We ran PBEsol on W3Ge2Si4 (space group I4/mmm) (+1.5% biaxial strain in the (001) plane) and found that its calculated E_gap is 0.00 eV.
When Al3Sb2Bi (space group I-4m2) is calculated with LDA, the calculated E_gap is 0.95 eV.
Measurements on unstrained InGaP2 (alloy, F-43m) find a band gap of 1.9 eV (295 K). We ran PBEsol on InGaP2 (space group P3m1) (+1% uniaxial strain along [11-20]) and found that its calculated E_gap is 0.58 eV.
We ran PBE+D3(BJ) on Ga2SeS (space group P3m1) and found that its calculated E_gap is 1.02 eV.
Experiment gives BP (F-43m) at ambient pressure a band gap of 2.0 eV (300 K). When BP (space group P63/mmc) (at 3 GPa) is calculated with HSE06, the calculated E_gap is 0.00 eV.
When Ge2SiN4 (space group Pm) is calculated with HSE06@PBE, the calculated E_gap is 4.40 eV.
We ran PBEsol+D3 on Cd3HgS4 (space group P3m1) and found that its calculated E_gap is 0.32 eV.
In experiments on CrSe2 (1H (trigonal prismatic) monolayer, P63/mmc), the band gap is 0.75 eV (monolayer, film, nanostructure, scanning tunneling spectroscopy). When CrSe2 (space group P63/mmc) is calculated with rVV10, the calculated E_gap is 0.46 eV.
We ran rVV10 on HfZrO4 (space group Pc) (at 8 GPa) and found that its calculated E_gap is 4.16 eV.
In experiments on unstrained MoN (P63mc), the band gap is 0 eV (a metal, no gap). We ran PBE on WC-type MoN (-2% biaxial strain in the (10-10) plane) and found that its calculated E_gap is 0.00 eV.
When unstrained Ru (P63/mmc) is measured, the band gap is 0 eV (a metal, no gap). When hcp Ru (space group P63/mmc) (+1.5% biaxial strain in the (0001) plane) is calculated with optB86b-vdW, the calculated E_gap is 0.00 eV.
When Ga2AlAs3 (space group P3m1) (-0.75% biaxial strain in the (0001) plane) is calculated with PBE0@PBE, the calculated E_gap is 2.29 eV.
We ran PBE0@PBE on BaLiTeF (space group P4/nmm) (-2.4% biaxial strain in the (110) plane) and found that its calculated E_gap is 4.02 eV.
We ran PBE+D3(BJ) on TaNbW2Se8 (space group P-6m2) and found that its calculated E_gap is 0.00 eV.
When InGaSSe (space group P-6m2) (at 4 GPa) is calculated with r2SCAN0, the calculated E_gap is 2.45 eV.
We ran HSE06 on Na6SnWO8 (space group P2) and found that its calculated E_gap is 4.16 eV.
When PtPdSe4 (space group P21/c) (+1.6% uniaxial strain along [001]) is calculated with revPBE, the calculated E_gap is 0.00 eV.
When cubic SrZrO3 is calculated with PBE0, the calculated E_gap is 5.67 eV.
We ran HSE06@PBE on a 2D form of SnS2 and found that its calculated E_gap is 2.41 eV.
We ran PBE on Sn2Sb2O7 (space group P21/c) and found that its calculated E_gap is 1.25 eV.
We ran rev-vdW-DF2 on Sn4SSeTe2 (space group P2/m) (-3% biaxial strain in the (001) plane) and found that its calculated E_gap is 0.00 eV.
We ran PBEsol on NaLaTa2O6 (space group P4/mmm) (-2% biaxial strain in the (110) plane) and found that its calculated E_gap is 0.00 eV.
As measured, HfTiO4 (orthorhombic, Pbcn) has an optical gap of 3.42 eV (film, annealed, indirect allowed transition, XPS Hf:Ti 0.38:0.62, optical absorption). When HfTiO4 (space group Pc) (-0.8% biaxial strain in the (001) plane) is calculated with HSE06, the calculated E_gap is 4.65 eV.
As measured, unstrained Cd5SeTe4 (alloy, F-43m) has a band gap of 1.43 eV (photoluminescence). When Cd5SeTe4 (space group I-4) (+4.5% uniaxial strain along [110], other dimensions held) is calculated with HSE06@PBE, the calculated E_gap is 1.19 eV.